Within r²SCAN, tetragonal Al₂BInN₄ (P4̄2m, #111) (at a pressure of 2.5 GPa) (remark: without LO-TO splitting) is found to have a highest phonon wavenumber at q = 0 (without LO–TO splitting) of 769 cm⁻¹.
orthorhombic BaLu₄O₈Pb (Amm2, #38) (under biaxial strain of +1.5% in the (001) plane) was studied in r²SCAN, where its volume equals 15.0 Å^3/atom.
Within MACE-MPA-0 (machine-learned potential), tetragonal Fe₆GeTl (P4/mmm, #123) is found to have a G_H of 49.78 GPa, a VRH Young's modulus of 134.1 GPa, a stiffness matrix element C11 of 191.4 GPa, a stiffness matrix element C12 of 119.5 GPa, a stiffness matrix element C13 of 135.5 GPa and a stiffness matrix element C33 of 155.7 GPa.
trigonal PbSiSn (P3̄m1, #164) was studied in MACE-MPA-0 (machine-learned potential), where its E_form equals 0.32 eV per atom.
tetragonal AgLaYZn (P4mm, #99) was studied in GGA-PBEsol, where its ρ × λ (directional average) equals 16.31 10⁻¹⁶ Ω m², its basal-plane ρλ equals 15.89 10⁻¹⁶ Ω m², its out-of-plane (c-axis) ρλ product equals 17.23 10⁻¹⁶ Ω m², its Poisson's ratio ν_H in the Hill approximation equals 0.329, its aggregate compressional wave velocity V_P equals 3.689 km/s and its transverse acoustic velocity v_T in polycrystalline form equals 1.861 km/s.
Within GGA-PBEsol, tetragonal FOTb (P4/nmm, #129) is found to have a magnetic moment of 2.00 Bohr magnetons per atom.
Within HSE06, monoclinic Ag₈Ca₃Sr (Cm, #8) is found to have a calculated band-gap energy of 0.00 eV.
tetragonal LuO₄P (P4/nbm, #125) was studied in r²SCAN, where its E_form equals -3.11 eV per atom. When LuO4P (I41/amd) is measured, the formation enthalpy is -1956 kJ/mol (powder, 298.15 K, oxide-melt solution calorimetry).
Within r²SCAN, tetragonal BaFGeSc (P4/nmm, #129) (in the unit cell of BaAlGeF) (remark: without LO-TO splitting) is found to have a highest phonon wavenumber at q = 0 (without LO–TO splitting) of 301 cm⁻¹.
Within GGA-PBEsol, orthorhombic AlScZr₂ (Pmm2, #25) is found to have a density of states within about 0.2 eV of the Fermi energy of 1.164 states/eV per atom, a mean Fermi speed of 2.359 10⁵ m/s, a G_H of 38.23 GPa, a VRH Young's modulus of 99.95 GPa, a ħω_p (directional average) of 3.477 eV and a ρ × λ (directional average) of 11.91 10⁻¹⁶ Ω m².
Within r²SCAN, orthorhombic PtRb₂S₂ (Immm, #71) (in the unit cell of K₂PtS₂) is found to have a lowest zone-centre optic mode frequency (negative when imaginary) of 62.47 cm⁻¹, an ε_∞ (isotropic average) of 5.146 and a directionally averaged long-wavelength refractive index of 2.268.
Pb4MgS5 (R-3m) was studied in GGA-PBEsol, where its calculated minimum direct band gap equals 0.410 eV.
Within r²SCAN, monoclinic CdMg₄S₆Zn (C2/m, #12) (at a pressure of 15 GPa) is found to have a volume of 15.6 Å^3/atom.
tetragonal MoSn₂ (I4/mcm, #140) was studied in GGA-PBEsol, where its Poisson's ratio ν_H in the Hill approximation equals 0.237, its aggregate compressional wave velocity V_P equals 5.163 km/s, its transverse acoustic velocity v_T in polycrystalline form equals 3.032 km/s and its Debye temperature from elastic constants equals 366.6 K.
rhombohedral F₆KOs (R3̄m, #166) was studied in HSE06, where its volume equals 16.3 Å^3/atom. Experiment gives F6KOs (R-3) a volume of 15.14 Å³/atom (diffraction).
wurtzite BP (P63mc) (-1% biaxial strain in the (0001) plane) was studied in LDA, where its volume equals 11.1 Å^3/atom. As measured, unstrained BP (F-43m) has a volume of 11.68 Å³/atom (diffraction).
beta-MoB (Cmcm) (+3.6% biaxial strain in the (100) plane) was studied in r²SCAN, where its lattice parameter a equals 3.076 Å, its b-axis lattice constant equals 8.802 Å, its cell length c equals 3.194 Å, its volumetric mass density equals 8.201 g cm⁻³, its avg. NN distance r_NN equals 2.120 Å and its distance from molybdenum to the closest atom in its first coordination shell equals 2.340 Å. In experiments on MoB (Cmcm), a = 3.142, b = 8.496, c = 3.072 Å (on the paper's own axes). In experiments on unstrained MoB (β, orthorhombic, Cmcm), the density is 8.5 g/cm³.
orthorhombic HRbS (Cmc2₁, #36) (at a pressure of 3 GPa) was studied in r²SCAN, where its volume equals 21.9 Å^3/atom.
trigonal N₄Nb₂TaTi (P3m1, #156) (in the unit cell of TaNb₂VN₄) was studied in AM05, where its density of states within about 0.2 eV of the Fermi energy equals 0.344 states/eV per atom.
Within TASK, trigonal MgTe₆Zn₅ (P3m1, #156) is found to have a calculated band-gap energy of 2.62 eV.
WO2 (Fm-3m) was studied in GGA-PBEsol, where its lowest zone-centre optic mode frequency (negative when imaginary) equals -160.3 cm⁻¹.
Within r²SCAN, monoclinic Cd₅MgTe₇Zn (Cm, #8) (at a pressure of 3 GPa) is found to have a calculated minimum direct band gap of 1.645 eV.
tetragonal Co₃Fe₂Pd (P4mm, #99) was studied in GAM, where its magnetic moment equals 1.97 Bohr magnetons per atom.
monoclinic AgCl₂CsILi (P2₁, #4) was studied in r²SCAN, where its average distance d_avg from Li to the 2 nearest atoms equals 2.286 Å and its average distance d_avg from Ag to the 2 nearest atoms equals 2.570 Å.